{"formula": "WMoTe₄ (tungsten molybdenum telluride)", "sg": "P3̄m1, no. 164", "case": "(0001) biaxial strain, ε = +2%", "xc": "HSE06@PBE", "calculated minimum direct band gap [eV]": 1.281}
{"formula": "HfZr₂SnO₈ (hafnium zirconium tin oxide)", "sg": "Pmm2, no. 25", "xc": "HSE06", "calculated minimum direct band gap [eV]": 3.901}
{"formula": "ScInAlN₃ (scandium indium aluminum nitride)", "sg": "P3m1, no. 156", "case": "ε_[112̄0] = -0.75%, uniaxial", "xc": "r2SCAN", "calculated minimum direct band gap [eV]": 2.135}
{"formula": "WZ indium phosphide", "case": "uniaxial [0001] strain of +2%, laterally clamped", "xc": "PBEsol", "calculated minimum direct band gap [eV]": 0.391, "observed": "InP (P63mc): band gap = 1.42 eV (nanostructure, 300 K, photoluminescence)"}
{"formula": "MgSnO2", "sg": "P4mm", "case": "at 2 GPa", "xc": "HSE03+SOC", "calculated minimum direct band gap [eV]": 2.489}
{"formula": "WMo3S8", "sg": "P-6m2", "xc": "GFN1-xTB (tight binding)", "remark": "doubtful: it relaxed to a cell whose proportions differ from the given one's by over 8%", "calculated minimum direct band gap [eV]": 0.886}
{"formula": "Ge₂ZrTiO₆", "sg": "R3m, no. 160", "case": "ε_[0001] = -1.2%, uniaxial", "xc": "PBEsol", "calculated minimum direct band gap [eV]": 2.631}
{"formula": "GaAl₃O₆ (gallium aluminum oxide)", "sg": "Pm, no. 6", "case": "(001)-plane biaxial strain: +2.4%, cell clamped out of plane", "xc": "PBEsol", "calculated minimum direct band gap [eV]": 2.862, "observed": "GaAl3O6 (alloy, R-3c): band gap = 7.88 eV (film, XPS energy-loss onset)"}
{"formula": "NaLiC2", "sg": "C2/c", "case": "+1.5% biaxial strain in the (001) plane", "xc": "mBJ", "calculated minimum direct band gap [eV]": 5.013}
{"formula": "AlB₃N₄", "sg": "Pmm2, no. 25", "case": "under 0.5 GPa", "xc": "GFN1-xTB (tight binding)", "remark": "doubtful: it relaxed to a cell whose proportions differ from the given one's by over 8%", "calculated minimum direct band gap [eV]": 1.533}
{"formula": "Ga₃AlAs₄ (gallium aluminum arsenide)", "sg": "P4̄m2, no. 115", "xc": "PBE0+D4", "calculated minimum direct band gap [eV]": 2.187, "observed": "Ga0.75Al0.25As (alloy, F-43m): band gap = 1.81 eV (film, 300 K, direct, reflectivity)"}
{"formula": "SnPtS₄ (tin platinum sulfide)", "sg": "P2/m, no. 10", "case": "(100) biaxial strain, ε = +1%", "xc": "GW (G0W0 from PBE)", "calculated minimum direct band gap [eV]": 1.693}
{"formula": "rutile titanium dioxide", "xc": "GW (G0W0 from PBE)", "calculated minimum direct band gap [eV]": 3.039, "observed": "smallest direct gap = 3.2 eV (rutile)"}
{"formula": "CsSnI2Br perovskite", "sg": "P4/mmm", "xc": "LDA", "remark": "doubtful: the gap is so narrow that the bands may be crossed or inverted", "calculated minimum direct band gap [eV]": 0.117, "observed": "CsSnI2Br (alloy, Pm-3m): band gap = 1.37 eV (film, optical absorption onset)"}
{"formula": "ScIn₃O₆ (scandium indium oxide)", "sg": "R3, no. 146", "case": "(0001) biaxial strain, ε = +1.5%", "xc": "PBEsol", "calculated minimum direct band gap [eV]": 2.115}
{"formula": "α-germanium nitride", "case": "(0001)-plane biaxial strain: +2%, cell clamped out of plane", "xc": "HSE06@PBE", "calculated minimum direct band gap [eV]": 3.185}